HfZrIn in P63/mmc
functional: HSE06
V/N: 22.0 A^3/atom

Au4Ta in I4/mmm, no. 139
functional: LDA
V/N: 16.7 A^3/atom

Pd3Na2Se4 in Fmmm, no. 69
functional: MACE-MPA-0 (machine-learned potential)
V/N: 23.7 A^3/atom

In4N2PAs in Pmm2, no. 25
functional: TM
V/N: 20.6 A^3/atom

LuSbI6 in C2, no. 5
functional: HSE06+D3
V/N: 43.9 A^3/atom

LiFeO2 in P2/c
functional: PET-OMat-S (machine-learned potential)
V/N: 9.4 A^3/atom

HgZnSi2O6 in R3, no. 146
functional: PBEsol
V/N: 9.0 A^3/atom

BaSrS2O8 in R-3, at 10 GPa
functional: r2SCAN+D3(BJ)+SOC
V/N: 12.5 A^3/atom

PtVTa2 in P4/mmm, no. 123
functional: r2SCAN+SOC
V/N: 16.1 A^3/atom

CdKSbCl6 in P312, no. 149
functional: r2SCAN
V/N: 31.0 A^3/atom

HfRuIBr5 in Cm
functional: r2SCAN+D3(BJ)
V/N: 30.3 A^3/atom

elemental silicon-III, +0.5% (111) biaxial strain
functional: r2SCAN
V/N: 18.5 A^3/atom
expt.: unstrained Si (Ia-3): volume = 18.26 Å³/atom (diffraction)